Q: What does PBEsol give for Ti3Si4C7 [No. 160] (-2% biaxial strain in the (10-10) plane)?
A: The computed band gap Eg is 0.74 eV.

Q: What does HSE06 give for Bi2O2Se [No. 139] (at 5 GPa)?
A: The computed band gap Eg is 1.26 eV.

Task: estimate the HSE06 result for alpha-PbO (+1.6% uniaxial strain along [100]).
Answer: computed band gap Eg 1.91 eV
Experiment gives unstrained PbO (tetragonal alpha-PbO (litharge), P4/nmm) a band gap of 1.8 eV (single crystal, reflectivity).

Q: What does HSE06 give for MnHgS2 [No. 156] (on the lattice of CdHgS2)?
A: The computed band gap Eg is 0.97 eV.

Q: What does HSE06 give for YAgOSe [R-3m]?
A: The computed band gap Eg is 1.58 eV.

Task: estimate the LDA result for AuSnSb2 [No. 65].
Answer: computed band gap Eg 0.00 eV

Task: estimate the DD-RSH-CAM result for LiKSO4 [No. 82] (on the lattice of LiAgSO4).
Answer: computed band gap Eg 11.25 eV

Q: What does HSE03 give for Zn3Ru [No. 194]?
A: The computed band gap Eg is 0.00 eV.

Task: estimate the DD-RSH-CAM+SOC result for TlClBr2 [No. 1].
Answer: computed band gap Eg 3.43 eV

Task: estimate the HSE06 result for SnS [Cmc21] (-4.5% biaxial strain in the (001) plane).
Answer: computed band gap Eg 1.31 eV
Experimentally, unstrained SnS (orthorhombic (GeS-type, Pnma)) has a band gap of 1.16 eV (single crystal, 20 K, x-polarised optical absorption).

Task: estimate the evGW@r²SCAN result for InAl2P2As [No. 119] (-3% biaxial strain in the (110) plane).
Answer: computed band gap Eg 1.95 eV

Q: What does PBEsol give for In2B2AsSb3 [Pmm2]?
A: The computed band gap Eg is 0.00 eV.

Task: estimate the HSE06 result for Ba2Co3IrAs4 [No. 21].
Answer: computed band gap Eg 0.00 eV

Task: estimate the MS2 result for SrCaNI [No. 164].
Answer: computed band gap Eg 2.29 eV

Q: What does DSH give for FrLiMgTeSe [No. 20]?
A: The computed band gap Eg is 4.03 eV.

Q: What does r²SCAN+SOC give for SrYPb4 [I-4m2]?
A: The computed band gap Eg is 0.00 eV.

Task: estimate the PBEsol result for KLi2AsS4 [No. 121].
Answer: computed band gap Eg 1.64 eV

Q: What does sX-LDA give for HfSeTe [No. 156]?
A: The computed band gap Eg is 0.00 eV.

Task: estimate the DD-r²SCANH result for chalcopyrite MgGeP2.
Answer: computed band gap Eg 2.21 eV
Experiment gives MgGeP2 (sphalerite, F-43m) a band gap of 2.0 eV.

Q: What does LDA+SOC give for CaAg2Ge [R-3m]?
A: The computed band gap Eg is 0.00 eV.

Task: estimate the r²SCAN+rVV10 result for spinel Ni2GeO4.
Answer: computed band gap Eg 2.19 eV

Q: What does optB86b-vdW give for Pb2SeTe [No. 25]?
A: The computed band gap Eg is 0.29 eV.
Measurements on PbSe0.5Te0.5 (alloy, Fm-3m) find a band gap of 0.3 eV (300 K, optical gap).

Task: estimate the r²SCAN+SOC result for Sn2TiS2Se4 [No. 164].
Answer: computed band gap Eg 0.25 eV

Task: estimate the HSE06 result for Ca2FeO3 [No. 71] (on the lattice of Sr2FeO3) (remark: doubtful).
Answer: computed band gap Eg 2.18 eV